[r2SCAN meta-GGA] AgCsF₅ [P4/nmm]: highest magnetic moment on any atom = 0.14 μB, magnetization = 0.00 T, FM stabilisation energy against the most favourable competing order = -18 meV per magnetic atom
[r2SCAN+rVV10] potassium tetrachloroferrate(III) [F4̄3m]: heat of formation = -1.4 eV/atom
[r2SCAN+rVV10] InRhO3 [Pnma]: calculated density = 8.07 g cm⁻³, decomposition energy (negative if stable) = 40 meV per atom, cohesion energy = 4.79 eV/atom
[HSE06 hybrid DFT] Ba₄O₁₁Sr₂Ta₂ [I4/m]: atomic volume = 17 Å³ per atom
[r2SCAN meta-GGA] ZnBe4O5 [I-4]: heat of formation = -2.7 eV/atom
[DFT (PBE)] Ca₉Ni [P3̄m1]: calculated energy band gap = 0.0 eV
[r2SCAN+U] chromium(II,III) oxide [Immm]: calculated density = 5.04 g cm⁻³, decomposition energy (negative if stable) = 255 meV per atom, D(EF) = 0.44 per eV per atom
[HSE06 hybrid DFT] KS₃Ta [Pnma]: calculated energy band gap = 1.5 eV
[DFT (PBE)] BaSb₂Sn [I4̄2d]: atomic volume = 39 Å³ per atom
[r2SCAN meta-GGA] CaH₃N [Pnma]: atomic volume = 12 Å³ per atom
[r2SCAN+rVV10] Al₂B₂Na₂O₇ [Cm]: net magnetization = 0.0 μB per atom
[r2SCAN+U] AsCoO₄ [I4₁md]: calculated density = 6.12 g cm⁻³
[DFT (PBE)] BiBrO₂Sr [Cmcm]: heat of formation = -1.9 eV/atom
[r2SCAN meta-GGA] Bi₂CoY₆ [P2₁/c]: heat of formation = -0.5 eV/atom
[DFT (PBE)] YHTe [P-6m2]: atomic volume = 20 Å³ per atom
[r2SCAN meta-GGA] radium azide [C2/m]: decomposition energy (negative if stable) = 57 meV per atom
[r2SCAN meta-GGA] F₄NaNi [Cmc2₁]: heat of formation = -2.3 eV/atom
[r2SCAN+U] MnNa₂O₃ [Fddd]: calculated density = 4.05 g cm⁻³, decomposition energy (negative if stable) = 13 meV per atom
[r2SCAN+rVV10] Ba2Fe2O5 [I-42m]: decomposition energy (negative if stable) = 66 meV per atom
[DFT (PBE)] TaPtSi [Pnma]: net magnetization = 0.0 μB per atom
[vdW-DF-cx] AgBiOSe [P4/nmm]: calculated energy band gap = 0.4 eV [measured: band gap 0.96 eV (powder, optical characterization)]
[HSE06 hybrid DFT] FSSm [P4/nmm] (remark: 4f levels left out): calculated Eg^dir = 2.06 eV [measured: band gap 2.53 eV (optical absorption edge)]
[HSE06 hybrid DFT] Bi₂F₉ [R3̄]: calculated Eg^dir = 4.77 eV
[r2SCAN meta-GGA] K2Cd2Te3 [Cmc21]: heat of formation = -0.8 eV/atom